DFT results

When ZnSnAsSb (R3m) is calculated with DFT (PBEsol), the average DOS within approximately ±0.2 eV of the Fermi level is 0.054 states/eV per atom, the G<sub>Hill</sub> is 24.37 GPa, the Hill-averaged Young's modulus is 62.78 GPa, the C11 is 93.59 GPa, the C12 is 34.74 GPa and the C13 is 24.16 GPa.

We ran HSE06 hybrid DFT on WTiC<sub>2</sub> (P31m) and found that its atomic volume is 11.1 Å³ per atom.

When Li3Ga3SSe5 (Cm) is calculated with rVV10, the average DOS within approximately ±0.4 eV of the Fermi level is 0.478 states/eV per atom.

When Sn<sub>3</sub>NO<sub>4</sub>F<sub>3</sub> (R3) is calculated with vdW-DF2, the atomic volume is 19.0 Å³ per atom.

We ran HSE06 hybrid DFT on PdNiAgIn2 (P3m1) and found that its ΔE<sub>f</sub> is -0.29 eV/atom.

We ran r2SCAN meta-GGA on Na<sub>7</sub>BiO<sub>6</sub> (R3) (remark: doubtful) and found that its m<sub>h</sub>* (harmonic average over directions) is 8.984 m_0.

When PbTe<sub>2</sub> (I4/mcm) is calculated with PET-MAD-S 1.6 (machine-learned potential), the atomic volume is 33.7 Å³ per atom.

We ran r²SCAN+SOC on V<sub>6</sub>ZnSb (Pm-3) and found that its ΔE<sub>f</sub> is -0.08 eV/atom.

We ran r2SCAN meta-GGA on YNiHgGe<sub>2</sub> (I-4m2) ((001) biaxial strain, ε = +0.75%) and found that its atomic volume is 18.7 Å³ per atom.

When Sr<sub>2</sub>RuTlO<sub>6</sub> (Fm-3m) is calculated with r2SCAN meta-GGA (remark: not the ground state), the ρ<sub>calc</sub> is 6.928 g/cm³, the mean nearest-neighbour distance is 2.151 angstrom, the lattice parameter along the a axis is 8.207 angstrom and the average distance from the Tl site to its 6 nearest neighbors is 2.170 angstrom.

When LaZnAl<sub>2</sub>Ge (Fmm2) is calculated with r2SCAN meta-GGA, the lattice parameter along the a axis is 6.021 angstrom, the b is 6.026 angstrom, the unit-cell parameter c is 10.98 angstrom, the ρ<sub>calc</sub> is 5.516 g/cm³, the mean nearest-neighbour distance is 2.662 angstrom and the average distance d<sub>avg</sub> from Ge to the 5 nearest atoms is 2.639 angstrom.

We ran r2SCAN meta-GGA on Li2TiTeO6 (Fm-3m) and found that its median optical transition energy is 7.218 eV.

We ran r2SCAN meta-GGA on SnSi3O8 (Pmmm) and found that its ΔE<sub>f</sub> is -2.45 eV/atom.

When CsMg<sub>3</sub>ZnPAs<sub>2</sub> (Pmm2) is calculated with PET-OMat-S+D3(BJ) (machine-learned potential) (remark: doubtful: the cell is unstable against strain in DFT), the G<sub>Hill</sub> is 21.66 GPa, the Hill-averaged Young's modulus is 53.59 GPa, the ν (Hill average) is 0.237, the aggregate compressional wave velocity V<sub>P</sub> is 4.036 km/s, the v<sub>t</sub> (polycrystal) is 2.370 km/s and the Debye characteristic temperature from elastic data is 269.9 K.

We ran DFT (PBEsol) on Pb<sub>3</sub>Sn<sub>2</sub>S<sub>3</sub>Se<sub>2</sub> (R3m) (P = 2 GPa) (remark: without LO-TO splitting) and found that its maximum zone-center phonon frequency (no LO-TO splitting) is 235 cm⁻¹.

Experiment gives NiFe (P4/mmm) a volume of 11.49 Å³/atom (diffraction). We ran TPSS on L10 NiFe (P4/mmm) and found that its atomic volume is 11.0 Å³ per atom.